First-principles data

According to HSE06, orthorhombic Na₃AlAs₂ (space group Ibam) has a computed minimum direct band gap of 1.75 eV.
At the r2SCAN+U level, tetragonal LiFeO₂ (lithium iron(III) oxide) (space group P4₃2₁2) shows a V/N of 11.5 Å^3/atom.
According to r²SCAN, rhombohedral Mn₃Al₈O₁₈ (space group R-3) has a computed minimum direct band gap of 1.83 eV.
At the HSE06 level, LiSiON (space group Pca21) shows a computed minimum direct band gap of 7.21 eV.
According to r2SCAN+rVV10, RbMn2HTe2 (space group P4/mmm) has a magnetic moment of 0.00 μB per atom.
At the HSEsol level, tetragonal TlCl₂ (space group I4₁/a) shows a magnetic moment of 0.00 μB per atom.
At the r²SCAN level, CrZr2NbN4 (space group P4/mmm) shows a V/N of 11.2 Å^3/atom.
At the r2SCAN+U level, monoclinic Na₂UTcO₆ (space group P2₁/c) shows a magnetic moment of 0.00 μB per atom.
According to GGA-PBE, ErMoB4 (space group Cmmm) has a V/N of 10.5 Å^3/atom.
At the r²SCAN level, Ca2ZnAl2N4 (space group P63/mmc) shows a crystal density of 3.75 g/cm^3, an E_compound − E_competing phases of 191 meV atom⁻¹ and an E_coh of 4.57 eV atom⁻¹.
According to r2SCAN+U, perovskite sodium nickel fluoride has a crystal density of 4.08 g/cm^3 and an E_compound − E_competing phases of -33 meV atom⁻¹.
At the r2SCAN+rVV10 level, cubic Cs₂ReI₆ (space group Fm-3m) shows an E_form of -0.90 eV atom⁻¹.
According to r²SCAN, orthorhombic BaRh₃Pb₆ (space group Cmcm) has a magnetic moment of 0.00 μB per atom.
At the r2SCAN+rVV10 level, RbRu2O5(OH) (space group Cm) shows a largest atomic magnetic moment of 1.26 μB and a μ_0M_s of 0.00 T.
According to r2SCAN+rVV10, monoclinic Pd₅Cl₁₄ (space group C2) has a computed band gap of 0.98 eV.
According to r2SCAN+D4, rhombohedral arsenic triiodide has a crystal lattice energy of 83.9 kJ mol⁻¹ and a non-dispersion-corrected lattice energy of 44.4 kJ mol⁻¹.
According to DD-r2SCANH with spin-orbit coupling, orthorhombic RbNi(SeH)Se (space group Cmce) has a difference between the lowest direct and fundamental band gaps (E_dir − Eg) in DD-r2SCANH of 0.16 eV.
At the r2SCAN+rVV10 level, triclinic ordered In₀.₅Al₀.₅SiSe₃ (space group P1) shows a V/N of 25.9 Å^3/atom.
According to GGA-PBE, CsTi2Cl7 (space group P2/c) has an E_form of -1.75 eV atom⁻¹.
According to r2SCAN+U+rVV10, tetragonal Ag₂FeCl₄ (space group I-42m) has an E_form of -0.78 eV atom⁻¹.
According to r2SCAN+U, triclinic Ag₂NiF₈ (space group P-1) has a magnetic moment of 0.00 μB per atom.
At the r²SCAN level, orthorhombic K₂NaFeO₃ (space group Cmme) shows a V/N of 16.1 Å^3/atom.
At the HSEsol level, rhombohedral Al₂TeS₂ (space group R3m) shows a V/N of 22.6 Å^3/atom.
At the GGA-PBE level, trigonal CaBe₂N₂ (space group P-3m1) shows a magnetic moment of 0.00 μB per atom.
According to r²SCAN, tetragonal UOs₂Si₂ (space group I4/mmm) (ISPIN = 1) has a G of 105 GPa and a Young modulus of 271 GPa.
According to r2SCAN+U, monoclinic FeI₂ (iron(II) iodide) (space group C2/m) has a largest atomic magnetic moment of 3.65 μB, a μ_0M_s of 0.00 T and an E(lowest non-FM order) − E(FM) of -1 meV per magnetic atom. In the lab, FeI2 (P-3m1) shows an ordered moment of 3.7 μB (for Fe).
According to r²SCAN, tetragonal Li₃BiO₄ (space group I4/mmm) has a magnetic moment of 0.00 μB per atom.
According to r²SCAN, LuB3O6 (space group C2) has a magnetic moment of 0.00 μB per atom.
According to r2SCAN with spin-orbit coupling, K2PoTe2 (space group Cmce) has a r2SCAN spin splitting at the valence band maximum of 0.000 meV, a r2SCAN-calculated Rashba SOC parameter α of the VB edge of 0.00 eV Å, a conduction-band-edge spin splitting calculated with r²SCAN of 0.000 meV, a Rashba parameter at the conduction band minimum (r2SCAN) of 0.00 eV Å and a valley splitting energy at the top of the valence band with the r2SCAN meta-GGA of 0.000 meV.
At the r2SCANh level, phase III potassium nitrate shows a magnetic moment of 0.00 μB per atom.
At the r²SCAN level, tetragonal Sr₂CuWO₆ (strontium copper tungstate) (space group I4/m) shows a V/N of 12.4 Å^3/atom. As measured, it has a volume of 12.40 Å³/atom (diffraction).
At the HSE06 level, Cs2Sn2Se2S3 (space group C2/c) shows a computed band gap of 1.68 eV.